| Formula | Space group | Functional | V/N [A^3/atom] | observed |
|---|---|---|---|---|
| YAgS2 | R3m, no. 160 | HSE06 | 23.9 | - |
| Co3InSn2 | P6/mmm, no. 191 | r2SCAN | 17.2 | - |
| SrCu4As2 | R-3m, no. 166 | r2SCAN | 16.8 | volume = 17.08 Å³/atom (diffraction) |
| Au2TlSb2 | C2/m, no. 12 | r2SCAN+rVV10 | 25.2 | - |
| LiSbS | P4/nmm, no. 129 | HSE06+D3 | 21.3 | - |
| Al7Ru8IrO32 | P-1, no. 2 | r2SCAN | 9.9 | - |
| LaPd2Pt3 | P6/mmm, no. 191 | r2SCAN | 18.5 | - |
| ScNi3Ge2 | C2/m, no. 12 | r2SCAN | 13.9 | - |
| Sr8Pd23PtO32 | I-4m2 | r2SCAN | 12.5 | - |
| CuIn2Se4 | Fd-3m, no. 227 | r2SCAN+rVV10 | 23.7 | - |
| SmFe4Co | P-6m2, no. 187 | r2SCAN | 15.0 | - |
| Hf5ZrC5 | Cm, no. 8 | r2SCAN | 13.8 | - |
| BaCaTi2O6 | Fm-3m, no. 225 | r2SCAN | 12.1 | - |
| MgTi2Al3 | Cmmm, no. 65 | r2SCAN | 16.5 | - |
| CaNi2Cu3 | P6/mmm, no. 191 | r2SCAN | 14.0 | - |
| BiMn2O6 | P-31m | r2SCAN+rVV10 | 11.0 | - |
| Ho5BeS4 | I4/m, no. 87 | r2SCAN+rVV10 | 20.6 | - |
| Zn2TaN3 | Pmc2_1, no. 26 | r2SCAN+rVV10 | 12.7 | - |
| ZrSb | P2_13, no. 198 | r2SCAN | 22.8 | - |
| BaGa2GeSe6 (BGGSe) | P1, no. 1 | r2SCAN | 27.4 | - |
| Sr2Ti6O11N2 | Cm | r2SCAN | 12.4 | - |
| tetradymite (Bi2Te2S) | R-3m, no. 166 | vdW-DF3-opt2 | 31.6 | volume = 32.29 Å³/atom (diffraction) |
| Gd7MnSc8O16 | R-3m, no. 166 | r2SCAN | 17.1 | - |
| BaSi6N8 | Imm2, no. 44 | r2SCAN | 12.0 | - |
| PbSe2 | P-3m1 | r2SCAN+rVV10 | 26.0 | - |
| Sc4Bi3 | I-43d, no. 220 | r2SCAN | 25.3 | - |
| Ag16Sn7IrTe8S16 | Fmm2, no. 42 | r2SCAN+rVV10 | 26.3 | - |
| Ti2CuAl3 | R-3m, no. 166 | r2SCAN | 15.1 | - |
| YSb15O24 | Pm, no. 6 | r2SCAN | 18.1 | - |
| Sc3Ni2 | R-3, no. 148 | r2SCAN | 18.0 | - |
| Ba3V2O7 | I4/mmm, no. 139 | r2SCAN | 13.8 | - |
| Li2SbF5 | Cm, no. 8 | r2SCAN | 13.8 | - |